Simulation summary

At the r2SCAN+D3(BJ) level, C8H8O2Te2 in P-1 (-1% biaxial strain in the (001) plane) shows a cell volume per atom of 11.3 Å³ per atom. At the LDA level, cubic perovskite PbZrO3 shows a cell volume per atom of 13.9 Å³ per atom. Experimentally, PbZrO3 (Pbam) has a volume of 14.27 Å³/atom (100 K, diffraction). At the SCAN+rVV10 level, ScVTa2O8 in P2 (-1.5% biaxial strain in the (001) plane) shows a magnetization M of 0.17 μB/atom. According to MS0, VNi3Se4 in P-42m (-1% biaxial strain in the (001) plane) has a N(E) within ~0.2 eV of EF of 1.004 states/eV per atom. According to PBEsol, SnGeC10 in P3m1 has an E_form of 0.83 eV/atom. At the r2SCAN+SOC level, SrPdSi2 in Cmcm shows a calculated VBM–CBM gap of 0.00 eV. According to r2SCAN, SnSi4C in Imm2 (-1.2% biaxial strain in the (001) plane) has a length of lattice vector a of 3.622 Å, a b of 3.733 Å, a unit-cell parameter c of 16.21 Å, a calculated density of 3.683 g/cm³, an average distance from each atom to its closest neighbor of 2.207 Å and a shortest Si nearest-neighbour distance of 2.045 Å. According to LDA, RbHf2Cl6 in P-31m (remark: without LO-TO splitting) has a highest Γ-point phonon frequency of 305 cm^-1.